Simulation summary

Al3BAs4 (space group R3m) by GGA-PBEsol => hole mass (harmonic mean over directions) 0.210 m_e
CsCl-type RuAl by SCAN (remark: without LO-TO splitting) => highest zone-center phonon frequency 338 cm-1
Bi2FeAlO6 (space group R3), -2% biaxial strain in the (0001) plane by PET-OMat-S (machine-learned potential) (remark: not the ground state) => energy relative to the unstrained cell 10.39 meV/atom, mean in-plane stress, positive in tension -7.044 GPa
CuAu-I ordered GaInAs2 (space group P-4m2) by SCAN => volume 25 Å³/atom
Zr2CaBaO6 (space group Fm-3m) by PET-OMat-S (machine-learned potential) => volume 15 Å³/atom
NbFeBa2O6 (space group P4/mmm), (001) in-plane biaxial strain of -0.75% by GGA-PBE => density of states within about 0.2 eV of the Fermi level 0.239 states/eV per atom, spin polarisation near the Fermi level -44.81 %, largest spin moment on one atom 3.457 μB
PbAgF6 (space group P-1) by SevenNet-l3i5 (machine-learned potential) => formation energy -1.7 eV/atom
GeSb2SeTe3, 2D form by GGA-PBE => calculated band gap 0.7 eV
Ga2Zr (space group Fddd) by GGA-PBE => formation energy -0.3 eV/atom
TiZrPbCaO6 (space group Amm2) by LDA+U => calculated band gap 2.8 eV
Ge2Sc2S5 (space group P-3m1) by rev-vdW-DF2 => formation energy -1.3 eV/atom
MoW3Se8 (space group P-6m2), at 8 GPa by PBE+D3(BJ) => mean electron effective mass 0.38 m_e
NbBiPb2O6 (space group Pmm2) by revTPSS (remark: doubtful: it includes the strain energy of another functional's geometry) => formation energy -1.6 eV/atom
ZnSrOTe (space group Cmcm) by GGA-PBEsol => density 5.159 g/cm³, mean distance to the nearest neighbour 2.156 Å, lattice constant a 4.057 Å, lattice constant b 18.98 Å, lattice constant c 4.958 Å, mean distance from the Zn site to its first shell of neighbours 1.823 Å
SnCdCu2O4 (space group I4mm), at 5 GPa by rev-vdW-DF2 => volume 12 Å³/atom
GaCaLi (space group P-6m2) by r2SCAN+D4 => density of states within about 0.2 eV of the Fermi level 0.749 states/eV per atom
MoVS4 (space group P-6m2), +1.5% biaxial strain in the (0001) plane by PBE+D3(BJ) => net magnetic moment 0.1 μB/atom
Zn4MgO5 (space group C2/m), ε_[001] = +0.75%, uniaxial by HSE06@PBE => calculated smallest direct gap 3.598 eV; vs experimental value: Zn0.8Mg0.2O (alloy, Fm-3m): smallest direct gap 4.73 eV (film, abstract says band gap)
PtRu5NbTa (space group Pmm2) by GGA-PBE => longest distance from Ru to its first shell of neighbours 2.792 Å
BiAlO4 (space group P3121) by GGA-PBEsol => density 5.416 g/cm³, mean distance to the nearest neighbour 1.808 Å, lattice constant a 5.129 Å, lattice constant c 12.11 Å, shortest distance from Bi to another atom 1.997 Å
GeSi3O8 (space group P2/m), uniaxial [100] strain of -3.6%, laterally clamped by PBE0 => calculated smallest direct gap 6.696 eV
MgZn2Se3 (space group P3m1), on the lattice of MgZn2S3 by GGA-PBEsol => mean distance to the nearest neighbour 2.346 Å, mean distance from the Se site to its 4 nearest neighbours 2.364 Å
Al2GaInO6 (space group R3), (0001) in-plane biaxial strain of -0.75% by GGA-PBEsol => strain normal to the (0001) plane 0.521 %
rock-salt CdS by GGA-PBE (remark: without LO-TO splitting) => highest zone-center phonon frequency 120 cm-1; vs experimental value: CdS (F-43m): highest zone-centre phonon 246 cm⁻¹ (film, 4.1 nm, 100 K, in situ resonant Raman)
In3AlO6 (space group R3), (0001) in-plane biaxial strain of -0.8% by GGA-PBE => volume 12 Å³/atom
Tl4Cl7 (space group R-3m), at 4 GPa by r²SCAN => hole mass (harmonic mean over directions) 1.603 m_e
Sn3Si4C5Ge2 (space group Cm), at 3 GPa by r²SCAN => density of states within about 0.4 eV of the Fermi level 0.146 states/eV per atom
ZrSnS2Se2, sheet, +3% biaxial strain in its plane by RPBE => electron affinity 5.6 eV
ZnNi (space group P-6m2) by GGA-PBEsol => density of states at the Fermi level 0.713 states/eV per atom
ceria (CeO2) (space group Fm-3m), +4.5% uniaxial strain along [111], other dimensions held by GGA-PBE => calculated band gap 1.7 eV; vs experimental value: unstrained CeO2 (Fm-3m): band gap 3.2 eV (bulk)
MnTiCa2O6 (space group Fm-3m), constrained to the Sr2TiMnO6 lattice by r²SCAN => calculated band gap 1.6 eV
AlSc2N3 (space group Immm), (001) in-plane biaxial strain of +0.5% by optB88-vdW => hole mass (harmonic mean over directions) 0.417 m_e